{"compound": "GaBr2", "space_group": "C2/m, monoclinic", "method": "HSE06+D3(BJ)", "calculated energy gap [eV]": 3.40}
{"compound": "LaY2F3At6", "space_group": "Cm, monoclinic", "method": "HSE06+D3(BJ)", "V/N [Å3/atom]": 29.1}
{"compound": "FeO2", "space_group": "P42nm, tetragonal", "system": "+1.6% strain along [100], no Poisson relaxation", "method": "r2SCAN", "highest Γ-point phonon frequency of the simulation cell [cm^-1]": 687.3, "maximum site-projected spin moment [μB]": 2.819, "total energy per atom referenced to zero strain [meV per atom]": 25.86, "uniaxial stress (+ tensile, − compressive) [GPa]": -16.01}
{"compound": "Ag4BC", "space_group": "P4/mmm, tetragonal", "method": "PBEsol+D3(BJ)", "remark": "doubtful: it includes the strain energy of another functional's geometry", "Ag2B–Ag2C mixing energy (Fm-3m endmembers as reference) [meV per atom]": -3.994}
{"compound": "NaAgS", "space_group": "F-43m, cubic", "method": "HSEsol", "calculated minimum vertical band gap [eV]": 1.263}
{"compound": "ordered GaAs0.25P0.75", "space_group": "Amm2, orthorhombic", "method": "LDA", "V/N [Å3/atom]": 21.7}
{"compound": "WAu5", "space_group": "Cmmm, orthorhombic", "method": "r2SCAN+SOC", "DOS near EF (about ±0.2 eV) [states/eV per atom]": 0.722}
{"compound": "α-V2O5", "space_group": "Pmmn, orthorhombic", "system": "+3% [010] uniaxial strain", "method": "PBEsol", "remark": "without LO-TO splitting", "ω_max(Γ) [cm^-1]": 1009, "measured": "unstrained V2O5 (Pmmn): highest zone-centre phonon 992 cm⁻¹ (Raman spectroscopy)"}
{"compound": "CuYTe2", "space_group": "R3m", "method": "r2SCAN+D3(BJ)", "D_calc [g/cc]": 5.257, "⟨dNN⟩ [angstrom]": 2.743, "unit cell dimension a [angstrom]": 4.423, "c-axis length [angstrom]": 22.80, "avg. NN distance at the Cu site (3 neighbors) [angstrom]": 2.570}
{"compound": "CdZn2S2Se", "space_group": "C222, orthorhombic", "system": "under biaxial strain of +1.5% in the (001) plane", "method": "PBEsol", "calculated minimum vertical band gap [eV]": 0.826}
{"compound": "β-GaS", "system": "+2% [11-20] uniaxial strain", "method": "DD-PBE0", "calculated minimum vertical band gap [eV]": 2.649, "measured": "unstrained GaS (P63/mmc): smallest direct gap 2.83 eV (single crystal, 298 K, E0 reflection peak at zone centre, possibly excitonic, same for both polarizations)"}
{"compound": "InGaB2P3Sb", "space_group": "Cm, monoclinic", "method": "r2SCAN+SOC", "remark": "doubtful: it includes the strain energy of another functional's geometry", "ΔHf [eV/atom]": -0.05}
{"compound": "Zr2TiSb", "space_group": "P4/mmm, tetragonal", "method": "SCAN+rVV10", "DOS near EF (about ±0.2 eV) [states/eV per atom]": 1.037, "mean magnitude of the group velocity on the Fermi surface [10⁵ m/s]": 3.379}
{"compound": "SrMg3S4", "space_group": "P4/mmm, tetragonal", "method": "HSE06", "calculated minimum vertical band gap [eV]": 3.262}
{"compound": "Ga2AlNP2", "space_group": "P3m1, trigonal", "system": "under biaxial strain of +2% in the (0001) plane", "method": "PBEsol", "total energy per atom referenced to zero strain [meV per atom]": 8.192, "average in-plane stress (tensile positive) [GPa]": 3.770}
{"compound": "SrScGa", "space_group": "P4/nmm, tetragonal", "method": "rev-vdW-DF2", "V/N [Å3/atom]": 28.5}
{"compound": "L12 PtPd3", "method": "MS-B86bl", "V/N [Å3/atom]": 14.7}
{"compound": "Ba2SiS4", "space_group": "P21/m, monoclinic", "method": "AM05", "remark": "doubtful", "harmonic mean of the directional hole effective masses [mₑ]": 0.791}
{"compound": "Ba2CaNbO6", "space_group": "C2/m, monoclinic", "method": "r2SCAN", "V/N [Å3/atom]": 15.4}
{"compound": "BaMgCd", "space_group": "P-6m2, hexagonal", "method": "r2SCAN", "D_calc [g/cc]": 4.410, "⟨dNN⟩ [angstrom]": 3.291, "unit cell dimension a [angstrom]": 5.325, "c-axis length [angstrom]": 4.201, "avg. NN distance at the Cd site (3 neighbors) [angstrom]": 3.074}
{"compound": "CrC4", "space_group": "P4/mnc, tetragonal", "method": "PET-OMat-S (machine-learned potential)", "V/N [Å3/atom]": 9.2}
{"compound": "Ca4ClF7", "space_group": "Pm, monoclinic", "method": "LDA", "calculated energy gap [eV]": 5.55}
{"compound": "Ti4PtAg", "space_group": "P4/mmm", "method": "MACE-MPA-0 (machine-learned potential)", "V/N [Å3/atom]": 16.6}
{"compound": "AgNCO", "space_group": "P21/m, monoclinic", "method": "r2SCAN+D3(BJ)", "remark": "without LO-TO splitting", "ω_max(Γ) [cm^-1]": 2245, "measured": "highest zone-centre phonon 2152 cm⁻¹ (powder, FT-IR absorption)"}